First-principles data

| crystal | space group | case | functional | remark | result | experiment |
|---|---|---|---|---|---|---|
| CaF<sub>2</sub>I<sub>2</sub>Sn | - | 2D sheet | DFT-PBEsol | doubtful | electron affinity 3.68 eV | - |
| CdO<sub>2</sub>Sn | No. 99 | - | rev-vdW-DF2 | - | unit-cell edge length a 3.974 Å; c-axis length 4.411 Å; density 6.274 g/cm^3; avg. NN distance r<sub>NN</sub> 2.224 Å | - |
| Al7PAs5Sb | R3m | - | DFT-PBEsol | - | volume 23.4 A^3/atom | - |
| SeTe | No. 74 | - | DFT-r2SCAN | doubtful: it includes the strain energy of another functional's geometry | formation energy from the elements 0.17 eV/atom | - |
| CdS<sub>5</sub>Zn<sub>4</sub> | No. 160 | - | DFT-PBEsol | - | volume 20.3 A^3/atom | - |
| Hf2SSe3 | - | sheet | DFT (LDA) | - | electron affinity 5.34 eV | - |
| GeSi<sub>2</sub>Sn | No. 6 | (010) plane strained biaxially by +1.5% | DFT-r2SCAN | - | volume 24.7 A^3/atom | - |
| O<sub>4</sub>Sn<sub>3</sub>Zn | No. 42 | - | SevenNet-0+D3(BJ) (machine-learned potential) | doubtful: it relaxed to a cell whose proportions differ from the given one's by over 8% | bulk modulus K 22 GPa | - |
| As<sub>3</sub>Ga<sub>3</sub>In<sub>4</sub>Sb<sub>4</sub> | No. 8 | pressure: 1.5 GPa | DFT-r2SCAN | - | unit-cell edge length a 18.89 Å; cell parameter along the b axis 4.342 Å; c-axis length 10.58 Å; density 5.701 g/cm^3; avg. NN distance r<sub>NN</sub> 2.581 Å; distance from indium to the closest atom in its first coordination shell 2.624 Å | - |
| Ag2CuSn | Pm | - | DFT-PBE | - | volume 17.9 A^3/atom | - |
| MgLi2 | Fd-3m | -1% biaxial strain in the (001) plane | DFT-r2SCAN | - | volume 19.8 A^3/atom | - |
| CdO<sub>6</sub>Sn<sub>2</sub>Zn | No. 146 | - | DFT-PBEsol | doubtful: it includes the strain energy of another functional's geometry | formation energy from the elements -1.55 eV/atom | - |
| trigonal ordered InTe₀.₅Se₀.₂₅S₀.₂₅ | P3m1 | - | PBE+D3(BJ) | - | volume 31.6 A^3/atom | - |
| K2Se3 | Pnma | - | DFT-PBEsol | - | formation energy from the elements -0.78 eV/atom | - |
| HfTiO4 | Pmc21 | +1.5% biaxial strain in the (100) plane | DFT-r2SCAN | - | unit-cell edge length a 3.831 Å; cell parameter along the b axis 9.471 Å; c-axis length 6.226 Å; density 4.268 g/cm^3; avg. NN distance r<sub>NN</sub> 1.904 Å; distance from hafnium to the closest atom in its first coordination shell 1.930 Å | unstrained HfTiO4 (Pbcn): density = 7.21 g/cm³ |
| Ag<sub>3</sub>V | No. 221 | - | DFT-PBEsol | - | magnetic moment per atom 0.88 μB/atom | - |
| RbCuTiN2 | P-4m2 | -1.5% uniaxial strain along [100] | DFT-PBE | - | hole eff. mass (directional harmonic avg.) 1.378 m0 | - |
| LiAgFe2O4 | Imma | - | PBE+U | - | maximum site-projected spin moment 4.260 μB | - |
| Cl<sub>4</sub>K<sub>2</sub>Pd | No. 123 | (001) plane strained biaxially by +0.75% | rev-vdW-DF2 | without LO-TO splitting | highest optical phonon frequency at Γ 319 cm^-1 | unstrained Cl4K2Pd (P4/mmm): highest zone-centre phonon = 332 cm⁻¹ (powder, far-infrared spectrum) |
| BaPbTi2O6 | Pmm2 | - | PBE+U | - | calculated minimum direct energy gap 2.327 eV | - |
| Hf2SiN4 | Cc | - | SevenNet-0 (machine-learned potential) | - | volume 11.8 A^3/atom | - |
| wurtzite GaP | P63mc | - | MS2 | - | energy per atom referenced to the R-3m structure -125.0 meV atom⁻¹ | - |
| C<sub>6</sub>GeSi<sub>7</sub> | No. 44 | - | PET-OMat-S (machine-learned potential) | - | lowest zone-center optical phonon frequency (negative if imaginary) 116.9 cm^-1 | - |
| Ca<sub>2</sub>Cl<sub>7</sub>K<sub>3</sub> | No. 139 | - | MACE-MPA-0 (machine-learned potential) | - | formation energy from the elements -2.28 eV/atom | - |